Calculated properties

| compound | space group | functional | Voigt–Reuss–Hill shear modulus [GPa] | Young's modulus E in the Hill approximation [GPa] | elastic stiffness coefficient c11 [GPa] | elastic stiffness coefficient c12 [GPa] | elastic stiffness coefficient c13 [GPa] | measured |
|---|---|---|---|---|---|---|---|---|
| wurtzite CdSe | P63mc | DFT-PBEsol | 14.95 | 40.91 | 72.70 | 44.10 | 37.49 | shear modulus = 15 GPa (polycrystal, 298 K), Young's modulus = 42.17 GPa (polycrystal, 295 K, from pulse-echo speeds of sound), C11 = 74.9 GPa (single crystal, 298 K), C12 = 46.1 GPa (wurtzite), C13 = 39.3 GPa (single crystal, 298 K) |